Computed values

Compound  Symmetry  System  Method  Calculated bandgap energy [eV]  lab value
half-Heusler CuMgSb  F-43m  -  LDA (VWN)  0.00  -
AgBO2  C2/m  -  GW (G0W0@HSE06)  4.23  -
Pb3Zn3Se5Te  P3m1  in the Zn3Hg3Se5Te lattice  GW (G0W0@r2SCAN)  0.91  -
Sn2Pb3Se2Te3  R3m  -  vdW-DF-cx  0.19  -
Ir2CaBP  I4mm  -  DFT (PBEsol)  0.00  -
SnHf2  Cmmm  (100) in-plane biaxial strain of +2%, no out-of-plane cell relaxation  HSEsol  0.00  -
AuPdTi2  Fm-3m  in the Sc2PdAu lattice  r2SCAN meta-GGA  0.00  -
CaTlSbBr2Cl4  C2  +3% uniaxial strain along [001], other dimensions held  DD-r2SCANH  4.79  -
SnGeSiO6  P312  (0001) in-plane biaxial strain of -4.5%, no out-of-plane cell relaxation  HSE06 hybrid DFT  5.74  -
zinc-blende GaN  -  under an applied pressure of 12 GPa  DFT (PBEsol)  2.09  GaN (cubic, F-43m) at ambient pressure: band gap 3.3 eV
CuNa5Sb2  R-3m  -  CAM-B3LYP  3.48  -
Co4SiGe  Imma  on the lattice of Pd4SiGe  HSE06 hybrid DFT  0.00  -
SrK2I4  C2/m  -  HSE06 hybrid DFT  4.68  -
Ni2CuAuSn8  I4/mmm  -  DFT (PBEsol)  0.00  -
ordered InP0.25As0.25Sb0.5  Cm  -  TM  0.00  -
SnSeS  P2/m  -  DD-r2SCANH  1.51  SnSeS (alloy, P-3m1): band gap 1.59 eV (nanostructure, diffuse reflectance)
Pb4CGe3  P-4m2  (001) biaxial strain, ε = -3%  vdW-DF3-opt2  0.00  -
A15 V3Ge  Pm-3n  -  r2SCAN+D3(BJ)  0.00  band gap 0 eV (A15, a metal, no gap)
ordered HgS0.6Se0.4  R3m  -  DFT (PBEsol)  0.00  -
Ti2TaZrSi4  Pm  -  AM05  0.00  -
YHSe2  Pmn21  -  rVV10  1.48  -
Mn2RhB2  Cmmm  +1.5% shear strain between [010] and [001]  HSE12s  0.00  -
BiCoSe  Pmn21  -  WC  0.00  -
Zn2Si  Fm-3m  -  MS-B86bl  0.00  -